Computed values

crystal; symmetry; system; functional; remark; theoretical band gap Eg [eV]; experiment
monoclinic NbS4Te4W3; Pm, #6; -; r2SCAN+rVV10; -; 0.00; -
orthorhombic HgMg2S2Se2Zn; Amm2, #38; -; PBEsol; -; 1.19; -
rhombohedral Al2As5Ga2In; R3m, #160; -; LDA; -; 0.22; -
rhombohedral Cd4Hg4SSe4Te3; R3m, #160; -; PBE; -; 0.00; -
(100)-oriented orthorhombic Al2LaO6Sc surface; Imm2, #44; 10.7 Å film; LDA; doubtful: the cells may differ in a second way, such as a distortion that only some of them made, so their differences needn't come from the stated change; 3.47; -
hexagonal La2PbSi3Zn6; P-6m2, #187; -; PBEsol; -; 0.00; -
lutetium nitride (LuN); -; slab cut parallel to the (001) plane, about 10 Å thick, with La for the outermost Lu; PBEsol; -; 0.00; -
tetragonal HfO8Si2Zr; I-4m2, #119; -; PBEsol; -; 4.46; -
orthorhombic silver indium sulfide; -; -; HSE06@PBE; -; 1.59; band gap = 1.98 eV (300 K, polarized electroreflectance)
(100)-oriented rutile tungsten dioxide surface; -; 15.0 Å film; AM05; -; 0.00; -
STeTi; -; two-dimensional (2D) nanosheet; PBEsol; doubtful: the gap is so narrow that the bands may be crossed or inverted; 0.02; -
(110)-oriented rock-salt barium sulfide surface; -; 11.4 Å film; PBEsol; -; 1.54; bulk BaS (rock salt, Fm-3m): band gap = 3.78 eV (indirect)